Simulation summary

At the PBE level, Li₂BiSbO₆ (space group P4/m) (P = 3 GPa) (remark: doubtful: the gap is so narrow that the bands may be crossed or inverted) shows a calculated band gap Eg of 0.06 eV.
According to HSE06, a nanosheet of In₃GaTe₂Se₂ (uniaxial strain of +2% in the sheet plane, transverse to the shortest primitive vector, no Poisson relaxation) has a calculated band gap Eg of 1.99 eV.
At the HSEsol level, double perovskite barium indium tantalate shows a calculated band gap Eg of 5.77 eV.
At the vdW-DF level, AlBN₂ (space group P6̄m2) shows a calculated band gap Eg of 2.32 eV.
At the HSE06@PBE level, ZnGe2ZrO5 (space group P3m1) shows a calculated band gap Eg of 2.09 eV.
According to PBE, Mg₂ZnO₃ (space group Immm) (ε_biax = -2.4% in the (010) plane) has a calculated band gap Eg of 3.13 eV.
According to PBEsol, PbAlS₂F (space group P4/mmm) has a calculated band gap Eg of 0.20 eV.
At the TPSS level, bismuth orthotantalate (space group I4̄m2) (P = 5 GPa) shows a calculated band gap Eg of 1.58 eV. Experiment gives BiTaO4 (phase not stated) at ambient pressure a band gap of 2.6 eV.
At the WC level, lead zirconate titanate 50/50 (space group I4mm) shows a calculated band gap Eg of 2.17 eV.
At the rev-vdW-DF2 level, Pt₃NiAl₄ (space group R3) (ε_biax = +0.5% in the (0001) plane) shows a calculated band gap Eg of 0.00 eV.
According to r2SCANh, ScGaB₂N₄ (space group P4̄2m) (under uniaxial strain of +1.6% in the [110] direction) has a calculated band gap Eg of 3.39 eV.
According to PBEsol, Ba2TiPbO6 (space group Fm-3m) (-2.4% biaxial strain in the (001) plane) has a calculated band gap Eg of 1.74 eV.
According to HSE06, Cr₃TlTe₃ (space group P6₃/m) has a calculated band gap Eg of 0.00 eV.
At the r2SCAN level, strontium hafnium oxide (space group Cmcm) shows a calculated band gap Eg of 4.56 eV. As measured, SrHfO3 (cubic perovskite, Pm-3m) has a band gap of 6.1 eV.
At the optB88-vdW level, Ba2BiTaO6 (space group C2/m) shows a calculated band gap Eg of 2.53 eV. When Ba2BiTaO6 (R-3) is measured, the band gap is 3.2 eV (film, 40 nm, optical absorption).
At the PBE level, Zn₂SeTe (space group Pm) (ε_biax = -0.75% in the (001) plane) shows a calculated band gap Eg of 1.18 eV. When unstrained ZnSe0.5Te0.5 (alloy, F-43m) is measured, the band gap is 2.12 eV.